Computed values

Within PET-MAD-S 1.6 (machine-learned potential), tetragonal SrTiO3 (I4/mcm) is found to have a volume of 11.9 Å³/atom. Experimentally, it has a volume of 11.84 Å³/atom (diffraction).
Within SevenNet-0+D3(BJ) (machine-learned potential), InGaS2 (P63mc) is found to have a volume of 24.0 Å³/atom.
Within SevenNet-0 (machine-learned potential), HfZrO4 (P21/m) is found to have a volume of 11.5 Å³/atom.
Within vdW-DF-cx, Fe (Fm-3m) (remark: doubtful) is found to have a volume of 9.9 Å³/atom. In the lab, it shows a volume of 11.58 Å³/atom (diffraction).
Within DFT-LDA, Mn2V2O7 (C2/m) is found to have a volume of 11.5 Å³/atom. In experiments on it, the volume is 12.85 Å³/atom (diffraction).
Within DFT (r2SCAN), In4GaSb5 (Cm) is found to have a volume of 33.9 Å³/atom.
InGaP2 (R-3m) was studied in SevenNet-0 (machine-learned potential), where its volume equals 18.9 Å³/atom.
Within PET-OMat-S (machine-learned potential), C54 TiSi2 is found to have a volume of 14.1 Å³/atom. When it is measured, the volume is 14.14 Å³/atom (diffraction).
Within PET-OMAD-S (machine-learned potential), MnP-type PtGe (Pnma) is found to have a volume of 16.1 Å³/atom. In the lab, PtGe (Pnma) shows a volume of 16.14 Å³/atom (diffraction).
Within DFT-LDA, 3C-SiC (F-43m) is found to have a volume of 10.2 Å³/atom. As measured, SiC (F-43m) has a volume of 10.35 Å³/atom (diffraction).
Ta2O5 (Pmmn) was studied in PET-OMAD-S (machine-learned potential) (remark: doubtful), where its volume equals 13.8 Å³/atom. In the lab, Ta2O5 (Pmmm) shows a volume of 12.73 Å³/atom (diffraction).
Sn2Sb2Se2Te3 (Cm) was studied in DFT (PBEsol), where its volume equals 30.6 Å³/atom.
Within PET-OMAD-S (machine-learned potential), zinc blende SnGe is found to have a volume of 28.5 Å³/atom.
Within SevenNet-0 (machine-learned potential), rock salt CsH (Fm-3m) is found to have a volume of 33.1 Å³/atom. In experiments on it, the volume is 32.40 Å³/atom (diffraction).
Within DFT (PBE), MgSiO3 (C2/m) is found to have a volume of 9.4 Å³/atom. As measured, MgSiO3 (Pbca) has a volume of 10.42 Å³/atom (diffraction).
Al4AsP3 (P-43m) was studied in MACE-MPA-0+D3(BJ) (machine-learned potential), where its volume equals 20.7 Å³/atom.
Within DFT (PBEsol), elpasolite Cs2AgInCl6 is found to have a volume of 28.0 Å³/atom. Experiment gives it a volume of 28.68 Å³/atom (213 K, diffraction).
Within MACE-MPA-0+D3(BJ) (machine-learned potential), In2TeSe (R3m) is found to have a volume of 32.4 Å³/atom.
CaCu5-type SrPt5 was studied in DFT (PBE), where its volume equals 19.1 Å³/atom. Experiment gives it a volume of 18.35 Å³/atom (diffraction).
ZrVP (Pnma) was studied in DFT (PBEsol), where its volume equals 14.9 Å³/atom. In the lab, it shows a volume of 15.39 Å³/atom (diffraction).
Within PBE+D3(BJ), HfZrCl8 (P2) (remark: doubtful) is found to have a volume of 27.4 Å³/atom.
Sr2ZrTiO6 (I4/m) was studied in MACE-MPA-0 (machine-learned potential), where its volume equals 13.3 Å³/atom.
Within PBE+D3(BJ), SnSSe (P21/m) is found to have a volume of 24.1 Å³/atom.
Within vdW-DF-C09, Na2H6SnO6 (R-3) is found to have a volume of 9.2 Å³/atom.